{"compound": "potassium tungstate (K2WO4)", "space_group": "C2/m", "method": "PBE", "mean atomic volume [A^3/atom]": 19.3, "experiment": "volume = 18.36 Å³/atom (diffraction)"}
{"compound": "Hf2TeO6", "space_group": "C2/c", "method": "r2SCAN+rVV10", "mean atomic volume [A^3/atom]": 12.5}
{"compound": "rubidium lead bromide (RbPbBr3)", "space_group": "Pnma", "method": "r2SCAN", "mean atomic volume [A^3/atom]": 36.1}
{"compound": "SrHf2TaN5", "space_group": "Cm", "method": "PBEsol", "mean atomic volume [A^3/atom]": 13.5}
{"compound": "Li2HfN2", "space_group": "Pmma", "method": "r2SCAN", "mean atomic volume [A^3/atom]": 12.1}
{"compound": "RbNaFeO3", "space_group": "Cmcm", "method": "r2SCAN+U", "mean atomic volume [A^3/atom]": 14.4}
{"compound": "antimony selenobromide (SbSeBr)", "space_group": "Pnma", "method": "optB86b-vdW", "mean atomic volume [A^3/atom]": 28.8}
{"compound": "Hf5Zr4C", "space_group": "P63/mmc", "method": "r2SCAN", "mean atomic volume [A^3/atom]": 21.1}
{"compound": "CoMnS2", "space_group": "I-42d", "method": "r2SCAN+rVV10", "mean atomic volume [A^3/atom]": 19.1}
{"compound": "Ho2LuScS6", "space_group": "R3", "method": "r2SCAN+rVV10", "mean atomic volume [A^3/atom]": 23.4}
{"compound": "BIBO (bismuth triborate)", "method": "HSEsol", "mean atomic volume [A^3/atom]": 11.3, "experiment": "volume = 11.13 Å³/atom (diffraction)"}
{"compound": "SrNi2", "space_group": "Fd-3m", "method": "r2SCAN", "mean atomic volume [A^3/atom]": 16.6}